First-principles data

Crystal & Space group & Case & Theory & Remark & Result & experiment \\
\hline
ordered Ga$_{0.375}$Al$_{0.625}$N & Cm & - & DFT-LDA & doubtful: it includes the strain energy of another functional's geometry & formation energy -1.32 eV per atom & - \\
ordered Ge$_{1.5}$Sn$_{1.5}$N$_{4}$ & P$\bar{6}$ & - & PET-OMAD-S+D3(BJ) (machine-learned potential) & - & VRH shear modulus G 56.24 GPa; modulus of elasticity (Hill average) 141.3 GPa; elastic stiffness coefficient c$_{11}$ 158.7 GPa; elastic stiffness coefficient c$_{12}$ 70.20 GPa; elastic stiffness coefficient c$_{13}$ 36.60 GPa; elastic stiffness coefficient c$_{33}$ 277.1 GPa & - \\
ordered As$_{2}$S$_{1.5}$Te$_{1.5}$ & C2/m & - & PET-OMat-S (machine-learned potential) & doubtful: it includes the strain energy of another functional's geometry & formation energy 0.02 eV per atom & - \\
GaFe$_{3}$O$_{6}$ & R3 & at the lattice parameters of InFe$_{3}$O$_{6}$ & HSE06 hybrid DFT & - & total magnetic moment per atom 0.50 μB/atom & - \\
rhombohedral GeSe & - & - & HSEsol & - & calculated electronic band gap 0.63 eV & GeSe (orthorhombic, Pnma): band gap = 1.1 eV (indirect) \\
SnSe$_{2}$ & - & freestanding sheet, under an in-plane biaxial strain of +3% & HSE06 hybrid DFT & - & electron affinity χ 5.18 eV & - \\
TaNbO5 & Pmm2 & - & HSE06 hybrid DFT & - & calculated electronic band gap 3.28 eV & - \\
Pd$_{3}$Bi$_{2}$Se$_{2}$ & C2/m & biaxially strained by +1% in the (010) plane & DFT (PBE) & - & calculated electronic band gap 0.00 eV & unstrained Pd3Bi2Se2 (C2/m): band gap = 0 eV (a metal, no gap) \\
MoNbS4 & P-6m2 & - & rVV10 & - & elastic stiffness coefficient c$_{33}$ 60.21 GPa; elastic stiffness coefficient c$_{44}$ 9.03 GPa; Poisson's ratio (Hill) 0.282 & - \\
Na$_{2}$Cd$_{3}$Te$_{4}$ & P$\bar{4}$3m & - & r2SCAN+rVV10 & - & V/N 33.9 Å³ per atom & - \\
hexagonal WO$_{3}$ & P6/mmm & +1% axial strain along [11$\bar{2}$0] at fixed cross-section & DFT (PBE) & - & calculated electronic band gap 0.61 eV & WO3 (hexagonal, P6/mmm): band gap = 2.74 eV (nanostructure, UV-vis diffuse reflectance) \\
β-CuCl & - & uniaxial strain ∥ [1$\bar{1}$00]: +2% & GW (G0W0 from PBE) & - & calculated lowest direct bandgap 1.487 eV & unstrained CuCl (F-43m): band gap = 3.4 eV (direct) \\
BAs & P6$_{3}$/mmc & - & GFN1-xTB (tight binding) & - & V/N 17.1 Å³ per atom & BAs (F-43m): volume = 13.63 Å³/atom (diffraction) \\
ZrWN2 & P3m1 & - & SevenNet-0 (machine-learned potential) & - & elastic stiffness coefficient c$_{44}$ 73.72 GPa; Poisson's ratio (Hill) 0.360; longitudinal sound speed in the polycrystalline material 6.282 km s⁻¹; shear sound speed (polycrystalline) 2.937 km s⁻¹; Debye temperature derived from elastic moduli 442.2 K & - \\
PbHgTe2 & R-3m & at 1 GPa & WC & - & calculated electronic band gap 0.00 eV & - \\
CuAu-ordered GaAs$_{0.5}$P$_{0.5}$ & - & biaxially strained by -4.5% in the (001) plane & PET-OMat-S+D3(BJ) (machine-learned potential) & - & V/N 20.4 Å³ per atom & - \\